CaSiF6 (R-3): theory against experiment

### Lattice constant a
| source | value | notes |
|---|---|---|
| lab | 5.35 Å | laboratory powder X-ray diffraction |
| r2SCAN | 5.219 Å | calculated |
| HSE06 | 5.5 Å | calculated |

### Lattice constant c
| source | value | notes |
|---|---|---|
| lab | 13.583 Å | laboratory powder X-ray diffraction |
| HSE06 | 13.69 Å | calculated |
| r2SCAN | 13.74 Å | calculated |